DFT results

When HgSeTe₂Zn₂ (#3) is calculated with HISS, the cell volume per atom is 25.6 Å³ per atom. We ran r2SCAN on AlNaSe₃SnTe (#1) and found that its cell volume per atom is 31.6 Å³ per atom. When AsB₇N₂P₄ (#160) is calculated with PBEsol, the cell volume per atom is 10.3 Å³ per atom. We ran rigid-ion Morse (force field) on cubic BaO₃Zr (#221) and found that its cell volume per atom is 14.8 Å³ per atom. Experiment gives BaO3Zr (Pm-3m) a volume of 14.73 Å³/atom (diffraction).